{"formula": "BaN4P2", "sg": "P6322", "case": "start: r²SCAN", "xc": "G₀W₀@r2SCAN", "smallest direct quasiparticle gap from G0W0 on top of r2SCAN [eV]": 4.77, "r2SCAN-based G0W0 direct–fundamental gap difference [eV]": 0.19}
{"formula": "F4O2Ra3", "sg": "C2/m", "case": "start: r²SCAN", "xc": "G₀W₀@r2SCAN", "smallest direct quasiparticle gap from G0W0 on top of r2SCAN [eV]": 6.12, "r2SCAN-based G0W0 direct–fundamental gap difference [eV]": 0.46}
{"formula": "BaS3Zr", "sg": "Pm-3m", "xc": "G₀W₀@r2SCAN", "smallest direct quasiparticle gap from G0W0 on top of r2SCAN [eV]": 1.94, "r2SCAN-based G0W0 direct–fundamental gap difference [eV]": 0.43, "lab value": "BaS3Zr (Pnma): band gap 1.92 eV (single crystal, 295 K, band-to-band photoluminescence)"}
{"formula": "In2Se3", "sg": "R3m", "xc": "G₀W₀@r2SCAN", "smallest direct quasiparticle gap from G0W0 on top of r2SCAN [eV]": 1.64, "r2SCAN-based G0W0 direct–fundamental gap difference [eV]": 0.12, "lab value": "band gap 1.42 eV (alpha, 3R rhombohedral, single crystal, UV-vis absorption)"}
{"formula": "O2Si", "sg": "Ama2", "case": "start: r²SCAN", "xc": "G₀W₀@r2SCAN", "smallest direct quasiparticle gap from G0W0 on top of r2SCAN [eV]": 9.68, "r2SCAN-based G0W0 direct–fundamental gap difference [eV]": 0.00, "lab value": "O2Si (P42/mnm): optical gap 8.75 eV (single crystal, 290 K, optical absorption threshold)"}
{"formula": "forsterite (Mg2O4Si)", "xc": "G₀W₀@r2SCAN", "smallest direct quasiparticle gap from G0W0 on top of r2SCAN [eV]": 8.39, "r2SCAN-based G0W0 direct–fundamental gap difference [eV]": 0.00, "lab value": "optical gap 7.5 eV (forsterite, single crystal, onset of absorption, possibly excitonic, band gap may be higher, optical transmission)"}
{"formula": "Li3O4V", "sg": "P-43m", "case": "start: r²SCAN", "xc": "G₀W₀@r2SCAN", "smallest direct quasiparticle gap from G0W0 on top of r2SCAN [eV]": 8.44, "r2SCAN-based G0W0 direct–fundamental gap difference [eV]": 0.19, "lab value": "Li3O4V (Pmn21): optical gap 3.87 eV (single crystal, UV-visible transmission edge)"}
{"formula": "INO", "sg": "C2/m", "case": "start: r²SCAN", "xc": "G₀W₀@r2SCAN", "smallest direct quasiparticle gap from G0W0 on top of r2SCAN [eV]": 1.95, "r2SCAN-based G0W0 direct–fundamental gap difference [eV]": 0.09}
{"formula": "AgPSr", "sg": "P63/mmc", "case": "start: r²SCAN", "xc": "G₀W₀@r2SCAN", "smallest direct quasiparticle gap from G0W0 on top of r2SCAN [eV]": 0.89, "r2SCAN-based G0W0 direct–fundamental gap difference [eV]": 0.00}
{"formula": "CdS2Zn", "sg": "Pna21", "case": "start: r²SCAN", "xc": "G₀W₀@r2SCAN", "smallest direct quasiparticle gap from G0W0 on top of r2SCAN [eV]": 2.99, "r2SCAN-based G0W0 direct–fundamental gap difference [eV]": 0.00}
{"formula": "tetragonal AuCl3Cs perovskite", "case": "start: r²SCAN", "xc": "G₀W₀@r2SCAN", "smallest direct quasiparticle gap from G0W0 on top of r2SCAN [eV]": 1.16, "r2SCAN-based G0W0 direct–fundamental gap difference [eV]": 0.04}
{"formula": "CaCl3Cs", "sg": "R-3c", "xc": "G₀W₀@r2SCAN", "smallest direct quasiparticle gap from G0W0 on top of r2SCAN [eV]": 8.59, "r2SCAN-based G0W0 direct–fundamental gap difference [eV]": 0.00}